Simulation summary

PET-OMat-S (machine-learned potential) gives ordered Hg0.5Zn0.5Te (P3m1, No. 156) (uniaxial strain ∥ [0001]: +1.5%) a volume of 33.4 Å³ per atom.

SevenNet-0 (machine-learned potential) gives ordered Hg0.25Cd0.75S (P3m1, No. 156) a volume of 26.5 Å³ per atom.

PET-OMat-S (machine-learned potential) gives Fe3Co5B4 (Amm2) (+3% uniaxial strain along [010]) a volume of 8.9 Å³ per atom.

r2SCAN predicts that Ge1 Ir1 Ni1 Si1 (Pmc21, No. 26) (uniaxial strain ∥ [001]: +1.2%) has a volume of 13.8 Å³ per atom.

PBE predicts that BiSb (R3m) has a volume of 34.7 Å³ per atom.

MACE-MPA-0 (machine-learned potential) predicts that B6 N5 P1 (Cm, No. 8) (+1% isotropic strain within the (010) plane) has a volume of 7.0 Å³ per atom.

MACE-MPA-0 (machine-learned potential) gives Co1 Fe9 Pd2 (P4/mmm, No. 123) a volume of 12.6 Å³ per atom.

In the lab, Sc3InB (Pm-3m) at ambient pressure shows a volume of 18.96 Å³/atom (diffraction). r2SCAN gives antiperovskite Sc3InB (pressurized to 3 GPa) a volume of 19.9 Å³ per atom.

SevenNet-0 (machine-learned potential) predicts that ZrHf3O8 (Pmm2) has a volume of 21.3 Å³ per atom.

PBE+D3(BJ) gives S1 Se1 Sn1 (Cm, No. 8) (ordered Cm structure with 50% unlike-atom pairs) a volume of 24.1 Å³ per atom.

Experimentally, Ni2KSe2 (I4/mmm) has a volume of 20.49 Å³/atom (diffraction). PBE predicts that ThCr2Si2-type Ni2KSe2 (I4/mmm, No. 139) has a volume of 20.6 Å³ per atom.

r2SCAN gives TiRu3Al6 (Amm2) (at 10 GPa) a volume of 13.4 Å³ per atom.

PET-OMat-S (machine-learned potential) predicts that Al2 N1 Te1 (R-3m, No. 166) has a volume of 15.7 Å³ per atom.

In experiments on PbHfO3 (Pbam), the volume is 14.12 Å³/atom (diffraction). MACE-MPA-0 (machine-learned potential) predicts that cubic PbHfO3 (Pm-3m, No. 221) (Pm-3m starting model) has a volume of 14.4 Å³ per atom.

PBEsol predicts that Fe1 Ni2 Pt1 (Pmma, No. 51) has a volume of 12.0 Å³ per atom.

PET-MAD-S 1.6 (machine-learned potential) gives O1 S3 Tl2 Y2 (Pm, No. 6) (+2% isotropic strain within the (001) plane) a volume of 25.3 Å³ per atom.

PBEsol gives Bi1 Fe2 O6 Ti1 (R3, No. 146) (remark: not the ground state) a volume of 11.5 Å³ per atom.

PBE+D3(BJ) gives In4 S1 Se1 Te2 (P3m1, No. 156) (uniaxial strain ∥ [11-20]: +1%) a volume of 31.2 Å³ per atom.

LDA gives Al3 As1 P2 (Imm2, No. 44) a volume of 20.8 Å³ per atom.

PET-OMat-S (machine-learned potential) gives ordered Sc0.5Ga0.5N (R-3m, No. 166) (-0.5% isotropic strain within the (10-10) plane) a volume of 10.6 Å³ per atom.

PET-OMat-S (machine-learned potential) predicts that Ga1 In2 N3 (Pm, No. 6) has a volume of 14.6 Å³ per atom.

SevenNet-l3i5 (machine-learned potential) predicts that ScGaO3 (P63/mmc) has a volume of 11.3 Å³ per atom.

PBE+D3(BJ) gives Mo2S3Se (P3m1) a volume of 17.8 Å³ per atom.

PET-OMat-S (machine-learned potential) predicts that Co6 Fe1 Ni5 (P3m1, No. 156) has a volume of 10.9 Å³ per atom.